First-principles data

r2SCAN meta-GGA predicts that ordered In$_{2.5}$Al$_{0.5}$As$_{0.5}$P$_{3.5}$ (R3m) (-2% biaxial strain parallel to (0001)) has a volume of 23.8 Å³/atom.

HSE06+D3 predicts that ScBi$_{3}$Sb$_{2}$Te$_{9}$ (P3m1) has a volume of 33.0 Å³/atom.

HSE06 hybrid DFT predicts that ordered GeS$_{0.25}$Te$_{0.75}$ (R3m) (+0.5% biaxial strain parallel to (0001)) has a volume of 26.4 Å³/atom.

In the lab, GeBr4 (P21/c) at ambient pressure shows a volume of 34.68 Å³/atom (93 K, diffraction). DFT-LDA predicts that GeBr$_{4}$ (I$\bar{4}$2m) (at 4.5 GPa) has a volume of 25.1 Å³/atom.

r2SCAN meta-GGA gives InAlNSb (Pmc2$_{1}$) a volume of 20.4 Å³/atom.

PET-OMat-S (machine-learned potential) gives Sc3VRu4 (R-3m) (+0.75% biaxial strain in the (0001) plane) a volume of 15.8 Å³/atom.

rVV10 gives MgPt$_{5}$Sn (P4/mmm) a volume of 17.9 Å³/atom.

PET-OMat-S (machine-learned potential) gives LaCoNb$_{2}$O$_{7}$Br (P4/mmm) a volume of 15.5 Å³/atom.

SevenNet-0+D3(BJ) (machine-learned potential) gives ordered Cd$_{0.375}$Zn$_{0.625}$S$_{0.75}$Te$_{0.25}$ (P3m1) (+1.6% biaxial strain parallel to (0001)) a volume of 24.1 Å³/atom.

PET-OMat-S (machine-learned potential) gives Ba2Au6SiGe (P4mm) (at 4 GPa) a volume of 22.5 Å³/atom.

optB88-vdW gives BaSe2Mo2O11 (Cmc21) (+1.5% biaxial strain in the (010) plane) a volume of 15.9 Å³/atom.

PET-OMat-S (machine-learned potential) gives Mn$_{3}$Pd$_{2}$Ni (Imma) a volume of 14.2 Å³/atom.

DFT-LDA predicts that Cu4CdHgBr8 (Amm2) has a volume of 24.3 Å³/atom.

PET-OMat-S (machine-learned potential) gives Cs$_{2}$InCl$_{5}$ (P4/mmm) (uniaxial strain ε = +0.5% along [100]) a volume of 38.3 Å³/atom.

optB88-vdW gives PtPdSi2 (P21/m) (-2% biaxial strain in the (100) plane) a volume of 15.2 Å³/atom.

r2SCAN+SOC gives Hf$_{2}$ZrTaW$_{4}$Si$_{4}$ (Amm2) a volume of 15.9 Å³/atom.

HISS gives CaYCu$_{2}$Ga (Imm2) a volume of 20.3 Å³/atom.

WC predicts that Al$_{2}$BP$_{2}$As (I$\bar{4}$m2) has a volume of 18.0 Å³/atom.

PET-MAD-S 1.6 (machine-learned potential) gives CsLaPbF$_{6}$ (P3) (P3 ordering, 60% unlike pairs) a volume of 17.2 Å³/atom.

PET-OMat-S (machine-learned potential) gives SrCoGaO$_{6}$ (P$\bar{3}$1m) a volume of 13.4 Å³/atom.

MACE-MPA-0 (machine-learned potential) gives Mo$_{3}$Pt$_{4}$Co (Cmm2) a volume of 15.0 Å³/atom.

DFT (PBEsol) gives ordered Ni$_{5}$Al$_{0.5}$Ga$_{0.5}$As (I4/mmm) a volume of 11.8 Å³/atom.

PET-OMat-S (machine-learned potential) predicts that BeCu$_{2}$GeS$_{4}$ (I$\bar{4}$) has a volume of 17.5 Å³/atom.

r2SCAN meta-GGA gives PdPt$_{3}$Al$_{8}$ (Pm$\bar{3}$m) a volume of 17.1 Å³/atom.

r2SCAN meta-GGA predicts that Au$_{2}$HgSiS$_{3}$Se (Cm) has a volume of 23.9 Å³/atom.

r2SCAN meta-GGA gives Nb$_{2}$Ta$_{5}$ (R$\bar{3}$m) a volume of 18.1 Å³/atom.

r2SCAN meta-GGA gives RePd$_{5}$Ge (P4/mmm) (remark: doubtful: the run may have ended in a false, metastable or unconverged electronic or spin state) a volume of 15.4 Å³/atom.

r2SCAN+rVV10 predicts that PbS$_{2}$ (P6$_{3}$mc) has a volume of 24.3 Å³/atom.

r2SCAN meta-GGA predicts that Cu$_{2}$HgSnS$_{2}$Se$_{2}$ (C2) has a volume of 23.0 Å³/atom.

PET-OMAD-S+D3(BJ) (machine-learned potential) gives ordered Ga$_{0.5}$Al$_{2.5}$P$_{2}$N (Cm) a volume of 16.2 Å³/atom.

r2SCAN+D3(BJ) predicts that IrTeF (P3m1) has a volume of 18.5 Å³/atom.

PET-OMAD-S (machine-learned potential) predicts that Ti6CuRhPt4 (Fmmm) has a volume of 14.7 Å³/atom.